Computed values

| Compound | Space group | System | Theory | Remark | Result | experiment |
|---|---|---|---|---|---|---|
| NaLiMn$_{2}$S$_{4}$ | Pmm2 | - | DFT-PBE | not the ground state | lattice constant a 3.479 Å; lattice constant b 5.294 Å; lattice constant c 7.652 Å; density 3.158 g/cm³; mean distance to the nearest neighbour 2.458 Å; shortest distance from Na to its first shell of neighbours 2.664 Å | - |
| MgZn$_{5}$O$_{6}$ | P3m1 | -1.5% [1$\bar{1}$00] uniaxial strain | DFT-PBEsol | - | lattice constant a 3.216 Å; lattice constant c 15.65 Å; density 5.240 g/cm³; mean distance to the nearest neighbour 1.970 Å; shortest distance from O to its first shell of neighbours 1.956 Å; longest distance from O to its first shell of neighbours 1.981 Å | - |
| Ge2Ga2Te5 | P-3m1 | +2.4% biaxial strain in the (0001) plane | rev-vdW-DF2 | - | lattice constant a 4.220 Å; density 6.183 g/cm³; mean distance to the nearest neighbour 2.871 Å | - |
| BiSbSeTe$_{2}$ | - | sheet | DFT-PBEsol | - | lattice constant a 4.209 Å; mean distance to the nearest neighbour 2.963 Å; height between the outermost atoms 7.311 Å | - |
| RbYS$_{2}$ | R$\bar{3}$m | -2% isotropic strain within the (11$\bar{2}$0) plane | DFT-PBE | - | lattice constant a 4.031 Å; lattice constant c 22.57 Å; density 3.683 g/cm³; mean distance to the nearest neighbour 2.868 Å; shortest distance from S to its first shell of neighbours 2.739 Å; longest distance from S to its first shell of neighbours 2.775 Å | unstrained RbYS2 (R-3m): a = 4.044, c = 22.827 Å (302 K, diffraction) |
| Pt$_{3}$Se$_{4}$S$_{2}$ | R3 | +2% isotropic strain within the (0001) plane | PBE+D3(BJ) | - | lattice constant a 6.549 Å; lattice constant c 13.95 Å; density 9.283 g/cm³; mean distance to the nearest neighbour 2.482 Å; shortest distance from Pt to its first shell of neighbours 2.448 Å; longest distance from Pt to its first shell of neighbours 2.542 Å | - |
| In2PSb | R3m | - | DFT-r2SCAN | - | lattice constant a 4.402 Å; lattice constant c 21.68 Å; density 5.235 g/cm³; mean distance to the nearest neighbour 2.632 Å; shortest distance from P to its first shell of neighbours 2.557 Å; longest distance from P to its first shell of neighbours 2.650 Å | - |
| RuCoSi$_{2}$ | P4/mmm | at a pressure of 3 GPa | DFT-PBEsol | - | lattice constant a 2.864 Å; lattice constant c 5.505 Å; density 7.950 g/cm³; mean distance to the nearest neighbour 2.424 Å; shortest distance from Ru to its first shell of neighbours 2.501 Å; longest distance from Ru to its first shell of neighbours 2.864 Å | - |
| Nb13Mn8Al9 | R3m | - | DFT-PBE | - | lattice constant a 8.658 Å; lattice constant c 21.33 Å | - |
| Sr$_{2}$NbGaO$_{6}$ | Fm$\bar{3}$m | - | DFT-PBE | - | lattice constant a 7.973 Å; density 5.686 g/cm³; mean distance to the nearest neighbour 2.155 Å | - |
| Sc$_{2}$AlGa$_{3}$N$_{6}$ | Cm | - | DFT-PBE | - | lattice constant a 9.447 Å; lattice constant b 4.345 Å; lattice constant c 6.346 Å; density 5.299 g/cm³; mean distance to the nearest neighbour 2.008 Å; β of the conventional cell 99.42 ° | - |
| InAlZnO$_{4}$ | R3m | -1% isotropic strain within the (0001) plane | DFT-PBE | - | lattice constant a 3.262 Å; lattice constant c 26.18 Å; density 5.601 g/cm³; mean distance to the nearest neighbour 1.965 Å; shortest distance from Al to its first shell of neighbours 1.883 Å; longest distance from Al to its first shell of neighbours 1.907 Å | - |
| PbCdSeTe | R3m | -1% isotropic strain within the (0001) plane | DFT-PBE | - | lattice constant a 4.309 Å; lattice constant c 21.48 Å; density 7.589 g/cm³; mean distance to the nearest neighbour 2.989 Å; shortest distance from Se to its first shell of neighbours 2.893 Å; longest distance from Se to its first shell of neighbours 3.117 Å | - |
| Y$_{2}$CdTe$_{4}$ | Fd$\bar{3}$m | at a pressure of 1.5 GPa | DFT (LDA) | - | lattice constant a 12.16 Å; density 5.913 g/cm³; mean distance to the nearest neighbour 2.801 Å; mean distance from the Te site to its 4 nearest neighbours 2.922 Å | - |
| In6Se5S | - | sheet, -1% uniaxial strain along a shortest lattice vector | DFT-r2SCAN | - | lattice constant a 3.971 Å; lattice constant b 20.89 Å; mean distance to the nearest neighbour 2.616 Å; height between the outermost atoms 5.386 Å; shortest distance from In to its first shell of neighbours 2.538 Å; longest distance from In to its first shell of neighbours 2.798 Å | - |
| CaSrSn2O6 | P4/mmm | at 12 GPa | DFT-PBEsol | - | lattice constant a 5.597 Å; lattice constant c 3.956 Å; density 6.179 g/cm³; mean distance to the nearest neighbour 2.141 Å; shortest distance from Sn to its first shell of neighbours 1.978 Å; longest distance from Sn to its first shell of neighbours 1.979 Å | - |
| YCrO3 | Pnma | +1.5% biaxial strain in the (001) plane | DFT-PBEsol | not the ground state | lattice constant a 5.608 Å; lattice constant b 7.603 Å; lattice constant c 5.119 Å; density 5.748 g/cm³; mean distance to the nearest neighbour 2.033 Å; shortest distance from O to its first shell of neighbours 1.984 Å | YCrO3 (orthorhombic perovskite, Pnma): a = 5.255, c = 7.536 Å (Pbnm setting, on the paper's own axes); unstrained YCrO3 (perovskite, Pnma): density 5.746 g/cm³ (from unit-cell volume) |
| PtNi$_{3}$GeSi$_{3}$ | Pm | +1.6% isotropic strain within the (001) plane | DFT-PBE | - | lattice constant a 5.424 Å; lattice constant b 3.510 Å; lattice constant c 5.734 Å; density 8.031 g/cm³; mean distance to the nearest neighbour 2.350 Å; shortest distance from Si to its first shell of neighbours 2.340 Å | - |
| MgTa$_{2}$O$_{6}$ | P4$_{2}$/mnm | at a pressure of 8 GPa | DFT-PBEsol | - | lattice constant a 4.659 Å; lattice constant c 9.095 Å; density 8.111 g/cm³; mean distance to the nearest neighbour 1.975 Å; shortest distance from Ta to its first shell of neighbours 1.964 Å; longest distance from Ta to its first shell of neighbours 1.983 Å | MgTa2O6 (tetragonal, FeTa2O6 type, P42/mnm) at ambient pressure: a = 4.71, c = 9.2 Å |
| CdHgZr$_{2}$S$_{6}$ | R32 | - | DFT-PBEsol | - | lattice constant a 6.607 Å; lattice constant c 17.50 Å; density 5.178 g/cm³; mean distance to the nearest neighbour 2.486 Å; shortest distance from Cd to its first shell of neighbours 2.473 Å; longest distance from Cd to its first shell of neighbours 2.473 Å | - |
| MgCdZn$_{3}$O$_{5}$ | R3m | - | DFT-PBE | - | lattice constant a 3.320 Å; lattice constant c 41.26 Å; density 5.223 g/cm³; mean distance to the nearest neighbour 2.007 Å | - |
| LaYAl$_{2}$O$_{6}$ | Imm2 | - | DFT-PBE | - | lattice constant a 5.335 Å; lattice constant b 7.543 Å; lattice constant c 5.352 Å; density 5.825 g/cm³; mean distance to the nearest neighbour 1.996 Å | - |
| Ba$_{5}$V$_{2}$BiO$_{10}$ | Cm | - | PBE+U | - | lattice constant a 7.992 Å; lattice constant b 8.081 Å; lattice constant c 10.24 Å; β of the conventional cell 112.8 ° | - |
| TaNb$_{5}$P$_{6}$ | Imm2 | +2.4% isotropic strain within the (010) plane | DFT-PBE | - | lattice constant a 3.421 Å; lattice constant b 9.849 Å; lattice constant c 11.70 Å; density 7.007 g/cm³; mean distance to the nearest neighbour 2.560 Å; shortest distance from Ta to its first shell of neighbours 2.555 Å | - |
| TaMo$_{3}$S$_{5}$Se$_{3}$ | P3m1 | +2% isotropic strain within the (0001) plane | r2SCAN+D3(BJ) | - | lattice constant a 3.323 Å; lattice constant c 24.89 Å; density 6.040 g/cm³; mean distance to the nearest neighbour 2.477 Å; shortest distance from S to its first shell of neighbours 2.429 Å; longest distance from S to its first shell of neighbours 2.472 Å | - |
| W$_{2}$SeTe$_{3}$ | P3m1 | -1.6% isotropic strain within the (0001) plane | rev-vdW-DF2 | - | lattice constant a 3.430 Å; lattice constant c 13.97 Å; density 9.675 g/cm³; mean distance to the nearest neighbour 2.672 Å; shortest distance from Se to its first shell of neighbours 2.561 Å; longest distance from Se to its first shell of neighbours 2.561 Å | - |
| Li$_{2}$CuS$_{2}$ | P$\bar{4}$m2 | ordered P$\bar{4}$m2 structure with 100% unlike-atom pairs | DFT-PBE | - | lattice constant a 3.869 Å; lattice constant c 5.896 Å; density 2.663 g/cm³; mean distance to the nearest neighbour 2.385 Å | - |
| zinc-blende CdSe | F$\bar{4}$3m | - | DFT-PBEsol | - | lattice constant a 6.090 Å; density 5.629 g/cm³; mean distance to the nearest neighbour 2.637 Å | a = 6.05 Å (β (cubic)), density 5.74 g/cm³ (zincblende, 300 K) |
| Ga$_{6}$AsSb$_{5}$ | Cm | - | DFT-PBEsol | - | lattice constant a 14.16 Å; lattice constant b 4.275 Å; lattice constant c 12.07 Å; density 5.533 g/cm³; mean distance to the nearest neighbour 2.582 Å; β of the conventional cell 115.2 ° | - |
| CsPbBr$_{2}$I | P4/mmm | P4/mmm ordered phase | DFT-PBEsol | - | lattice constant a 5.867 Å; lattice constant c 6.265 Å; density 4.826 g/cm³; mean distance to the nearest neighbour 3.216 Å | - |
| MoVS3Te | P3m1 | +2.4% biaxial strain in the (0001) plane | PBE+D3(BJ) | - | lattice constant a 3.318 Å; lattice constant c 11.94 Å; density 5.406 g/cm³; mean distance to the nearest neighbour 2.450 Å; shortest distance from Te to its first shell of neighbours 2.716 Å; longest distance from Te to its first shell of neighbours 2.716 Å | - |
| Gd$_{2}$Rh$_{9}$B$_{6}$ | P6/mmm | - | PBE+U | - | lattice constant a 5.618 Å; lattice constant c 8.558 Å | - |